First-principles data

r2SCAN gives Zr2Cu3Zn [P63/mmc] (remark: metallic, and in good metals electrons carry most of the heat) a bulk-to-shear modulus ratio of 2.07, a longitudinal wave velocity of 4.95 km s⁻¹, a shear wave velocity of 2.69 km s⁻¹, an average sound speed v_avg of 3.00 km s⁻¹, a θD of 359 K and a κL,min of 0.93 W/m-K.
r2SCAN+U gives LiMn2P3O10 [P21/m] a net magnetization of 0.00 Bohr magnetons per atom.
r2SCAN predicts that Sc2OsPt [Fm-3m] has a CIE L* of 75, a CIE 1976 a* coordinate of 9, a b* of 11 and a metric chroma C*ab of 14.
r2SCAN gives Ti5NbIn6 [Immm] a distance between the nearest titanium and niobium atoms of 2.95 angstrom, a shortest In–In distance of 2.96 angstrom and a shortest Ti–Ti distance of 2.98 angstrom.
r2SCAN predicts that ScIr2Ga [Fm-3m] has a ⟨q_Bader⟩(Sc) of 1.60 e, a ⟨q_Bader⟩(Ir) of -1.14 e and a ⟨q_Bader⟩(Ga) of 0.67 e.
r2SCAN shifted to the HSE06 gap predicts that BaSrBiNbO6 [P222] has a threshold energy for direct absorption of 1 per micrometer of 3.51 eV, a computed absorption onset energy minus bandgap of 0.13 eV, a threshold energy for direct absorption of 10 per micrometer of 3.78 eV, a direct absorption coefficient at 589 nm of 0.00 per μm and a photovoltaic efficiency limit of a 0.5 μm film from direct optical transitions of 1.3 %.
r2SCAN gives Mg6Pd [Cmcm] a bulk resistivity times mean free path along the axis where the product is largest of 17.8 ×10⁻¹⁶ Ω m².
r2SCAN gives TlAlSiO4 [Pnma] a stiffness matrix element C44 of 37.3 GPa, a stiffness matrix element C55 of 32.7 GPa and a stiffness matrix element C66 of 17.4 GPa.
HSE06 predicts that C4H7LiO2 [P21/c] has a computed energy band gap of 7.00 eV.
r2SCAN predicts that TiAs [P63/mmc] has a bulk modulus B of 127 GPa.
HSE06 predicts that BaSn2F6 [C2/c] has a computed energy band gap of 4.30 eV.
r2SCAN+rVV10 gives 2H-vanadium diselenide a modulus of rigidity (G) of 24.6 GPa, a Young's modulus of 61.8 GPa, a Poisson ratio (ν) of 0.26, a crystal density of 5.64 g/cm3, a bulk modulus of 31.8 GPa and a universal anisotropy index A^U of 4.0. When VSe2 (1T trigonal, P-3m1) is measured, the bulk modulus is 46.5 GPa (300 K, high-pressure powder x-ray diffraction).
r2SCAN predicts that TmNi4B [P6/mmm] has a bare Drude plasma energy of 3.77 eV, a minimum unscreened plasma energy over polarizations of 2.97 eV, a lowest-energy plasmon of 14.99 eV, a localized surface plasmon resonance quality factor −ε1/ε2 at 633 nm of 0.20, a solar energy absorption of an opaque layer of 36 % and a light transmittance τv of a 10 nm layer of 20 %.
r2SCAN predicts that La2Ni4SnAs3 [P-4m2] has a formation energy of -0.82 eV per atom.
r2SCAN+rVV10 gives Sr5YS6 [C2/m] a bare Drude plasma energy of 2.72 eV, a minimum unscreened plasma energy over polarizations of 2.60 eV, a lowest-energy plasmon of 1.33 eV, a transparency bandwidth above the plasmon resonance of 2.47 eV, a solar energy absorption of an opaque layer of 72 % and a light transmittance τv of a 10 nm layer of 96 %.
r2SCAN gives PtSnO4 [P2/m] a distance between the nearest platinum and oxygen atoms of 1.99 angstrom and a distance between the nearest tin and oxygen atoms of 2.05 angstrom.
r2SCAN predicts that Ba2Mo15Se19 [R-3c] has a formation energy of -0.83 eV per atom.
r2SCAN+SOC predicts that C10H8N8Pt [C2/c] has an energy separation of the spin-split valence bands of 0.00 meV, a valence-band spin-splitting strength αv of 0.00 eV Å, a spin splitting of the conduction band of 0.00 meV and a SOC-induced spin-splitting parameter α (conduction band) of 0.00 eV Å.
r2SCAN predicts that CuAsF6 (copper(I) hexafluoroarsenate) [C2/m] has a Bader volume averaged over Cu sites of 11.2 Å^3, a Bader volume averaged over As sites of 5.6 Å^3 and a Bader volume averaged over F sites of 14.6 Å^3.
r2SCAN+rVV10 gives Tl3Pu2SnTe6 [C2/m] a tellurium 5p band centre (filled states only, Fermi level at zero) of -2.02 eV.
r2SCAN gives BaIn2Sn9 [R-3m] a σ_abs/V for a small spherical nanoparticle in water at λ = 400–700 nm of 8.5 μm²/μm³ and a σ_abs/V for a small spherical nanoparticle in water at λ = 700–1350 nm of 2.5 μm²/μm³.
r2SCAN gives VNi9Al2 [P4/mmm] a d(log moment)/d(log volume) of 1.82 and a bulk modulus of 215 GPa.
r2SCAN gives Sc5Co4In [P4/mmm] an absorptive part ε2 of the interband dielectric function averaged from 800 to 2500 nm of 22.
r2SCAN+U gives NiP4O12 [C2/c] an energy above the convex hull of 122 meV atom⁻¹ and a crystal density of 2.92 g/cm3.